Calculated properties

| Crystal | Symmetry | Case | experiment | Method | Result |
|---|---|---|---|---|---|
| iron tungsten chloride (FeWCl$_{6}$) | P2, monoclinic | - | - | r²SCAN+U+rVV10 | formation energy -1.07 eV/atom |
| Li$_{2}$MgGeO$_{4}$ | I$\bar{4}$m2, tetragonal | - | - | r²SCAN | mean atomic volume 8.6 Å³ per atom |
| Pd6CuPb | P4/mmm | - | - | r²SCAN | formation energy -0.15 eV/atom |
| BaSiH2 | Pnma | - | - | r²SCAN+rVV10 | crystallographic density D$_{x}$ 3.87 g/cm^3; E$_{compound}$ − E$_{competing}$ phases 22 meV atom⁻¹; energy of cohesion 3.40 eV/atom |
| MnO | Pm | - | MnO (Fm-3m): band gap = 4.1 eV (powder, O K-edge x-ray emission and absorption) | r²SCAN+U | calculated electronic band gap 0.46 eV |
| titanium hydride (Ti$_{8}$H$_{7}$) | Fm$\bar{3}$m, cubic | - | - | r²SCAN | mean atomic volume 9.7 Å³ per atom |
| LaCuOS | P4/nmm, tetragonal | - | band gap = 3.1 eV (ZrCuSiAs type) | GGA-PBE | calculated electronic band gap 1.66 eV |
| Cs4NaAu5 | Amm2 | - | - | HSE | calculated smallest direct gap 0.53 eV |
| titanium tantalum carbide (TiTa$_{4}$C$_{5}$) | I4/mmm, tetragonal | - | - | r²SCAN | crystallographic density D$_{x}$ 12.62 g/cm^3; E$_{compound}$ − E$_{competing}$ phases 13 meV atom⁻¹; energy of cohesion 8.24 eV/atom; DOS at the Fermi level 0.30 per eV per atom |
| TlC$_{4}$N$_{3}$ | P$\bar{1}$, triclinic | - | - | r²SCAN | formation energy 0.39 eV/atom |
| CsTaO$_{2}$F$_{2}$ | P4/mmm, tetragonal | - | - | r²SCAN+rVV10 | shear elastic modulus 54 GPa; Young modulus 137 GPa |
| RuOCl$_{2}$F | Immm, orthorhombic | - | - | r²SCAN+rVV10 | magnetic moment per atom 0.00 μB/atom |
| chalcopyrite LiInTe2 | I-42d | - | - | HSE | mean atomic volume 33.2 Å³ per atom |
| PbNiO3 | Pnma | - | - | PBE+U | formation energy -1.15 eV/atom |
| hafnium titanium chromium germanide (HfTi$_{2}$Cr$_{3}$Ge$_{3}$) | Pnma, orthorhombic | - | - | r²SCAN | largest atomic magnetic moment 2.78 μ_B; magnetization 0.00 T; absolute spin polarisation at the Fermi level 0.0 % |
| strontium copper sulfide (SrCu$_{2}$S$_{2}$) | P$\bar{3}$m1, trigonal | - | - | r²SCAN | electronic contribution to the dielectric constant from r2SCAN 7.42 |
| TiVN2 | P4/mmm | - | - | r²SCAN | calculated electronic band gap 0.00 eV |
| TiSbI3Br4 | P63mc | - | - | r²SCAN+D4 | crystallographic density D$_{x}$ 3.90 g/cm^3; E$_{compound}$ − E$_{competing}$ phases 26 meV atom⁻¹ |
| NaCu2VSe4 | Ama2 | - | - | r²SCAN+rVV10 | magnetic moment per atom 0.00 μB/atom |
| silver fluoride (AgF$_{3}$) | C222$_{1}$, orthorhombic | - | - | r²SCAN | crystallographic density D$_{x}$ 4.88 g/cm^3; E$_{compound}$ − E$_{competing}$ phases 25 meV atom⁻¹; energy of cohesion 2.51 eV/atom |
| orthorhombic RuB$_{2}$ | - | - | density = 7.567 g/cm³ (X-ray) | r²SCAN+rVV10 | crystallographic density D$_{x}$ 7.61 g/cm^3; E$_{compound}$ − E$_{competing}$ phases -14 meV atom⁻¹; energy of cohesion 6.74 eV/atom; DOS at the Fermi level 0.18 per eV per atom |
| Rb2LiInF6 | Fm-3m | - | - | PBE0 | formation energy -2.88 eV/atom |
| Mn$_6$YGe$_2$ | I4/mmm | - | - | r²SCAN+rVV10 | magnetic moment per atom 0.82 μB/atom |
| Yb$_{2}$ZnPb intermetallic | Fm$\bar{3}$m, cubic | no spin | - | r²SCAN | crystallographic density D$_{x}$ 10.00 g/cm^3; energy of cohesion 2.62 eV/atom; DOS at the Fermi level 0.448 per eV per atom |